Calculated properties

1T-palladium ditelluride
functional: DFT (PBEsol)
density of states within about 0.2 eV of the Fermi level: 0.479 states/eV per atom
mean Fermi velocity: 6.689 10⁵ m/s
shear modulus (Hill average): 30.89 GPa
Young's modulus (Hill average): 80.71 GPa
elastic constant C11: 128.8 GPa
elastic constant C12: 54.16 GPa

tetragonal Ti-W-Ir-Cu compound TiWIrCu [P4mm, no. 99]
functional: r2SCAN+SOC
density of states within about 0.2 eV of the Fermi level: 0.667 states/eV per atom
mean Fermi velocity: 2.643 10⁵ m/s

tetragonal In2NSb [P-4m2, no. 115]
functional: DFT (PBEsol)
density of states within about 0.2 eV of the Fermi level: 0.425 states/eV per atom
mean Fermi velocity: 5.468 10⁵ m/s

hexagonal Zr-Pt compound ZrPt3 [P63/mmc, no. 194], with the lattice vectors of ZrNi3
functional: DFT (PBEsol)
remark: doubtful
density of states within about 0.2 eV of the Fermi level: 0.098 states/eV per atom

AlB2-type tantalum diboride, +1.8% [1-100]/[0001] shear strain
functional: PBEsol+SOC
density of states within about 0.2 eV of the Fermi level: 0.320 states/eV per atom
mean Fermi velocity: 8.706 10⁵ m/s

L12 yttrium trialuminide [Pm-3m, no. 221]
functional: DFT (PBEsol)
remark: doubtful
density of states within about 0.2 eV of the Fermi level: 0.307 states/eV per atom

hexagonal HfTaN2 (hafnium tantalum nitride) [P-6m2, no. 187]
functional: DFT (PBEsol)
density of states within about 0.2 eV of the Fermi level: 0.320 states/eV per atom
Drude plasma energy (mean over directions): 4.531 eV
Drude plasma energy (in the basal plane): 3.688 eV
Drude plasma energy (along c): 5.864 eV
resistivity times mean free path, ρλ (mean over directions): 13.01 10⁻¹⁶ Ω m²
resistivity times mean free path, ρλ (in the basal plane): 19.20 10⁻¹⁶ Ω m²

trigonal Ag-Ni-Al compound AgNiAl3 [P3m1, no. 156]
functional: DFT (PBEsol)
density of states within about 0.2 eV of the Fermi level: 0.197 states/eV per atom
shear modulus (Hill average): 70.38 GPa
Young's modulus (Hill average): 176.8 GPa
elastic constant C11: 207.2 GPa
elastic constant C12: 79.94 GPa
elastic constant C13: 67.90 GPa

HfAu2In [Fm-3m]
functional: DFT-LDA
density of states within about 0.2 eV of the Fermi level: 0.308 states/eV per atom

Li [Im-3m], +0.8% biaxial strain in the (001) plane
functional: rev-vdW-DF2
density of states within about 0.2 eV of the Fermi level: 0.481 states/eV per atom
mean Fermi velocity: 8.350 10⁵ m/s
Drude plasma energy (mean over directions): 6.712 eV
Drude plasma energy (in the basal plane): 6.698 eV
Drude plasma energy (along c): 6.741 eV
resistivity times mean free path, ρλ (mean over directions): 9.419 10⁻¹⁶ Ω m²
measured: unstrained Li (Im-3m): plasma energy = 6.4 eV (Drude fit to optical data), plasma energy = 6.4 eV (by fitting optical data)

trigonal CMoNNb [P3m1, no. 156]
functional: r2SCAN meta-GGA
density of states within about 0.2 eV of the Fermi level: 0.155 states/eV per atom
mean Fermi velocity: 3.723 10⁵ m/s

rock-salt hafnium(III) nitride [Fm-3m, no. 225], biaxial ε_∥ = -2.4%, (110) plane
functional: r2SCAN meta-GGA
density of states within about 0.2 eV of the Fermi level: 0.282 states/eV per atom
mean Fermi velocity: 11.29 10⁵ m/s
Drude plasma energy (mean over directions): 9.468 eV
resistivity times mean free path, ρλ (mean over directions): 6.517 10⁻¹⁶ Ω m²
energy relative to the unstrained cell: 23.34 meV/atom
mean in-plane stress, positive in tension: -14.09 GPa
measured: HfN (Fm-3m): plasma energy = 8.09 eV (film, 295 K, Drude-Lorentz fit to published optical spectra)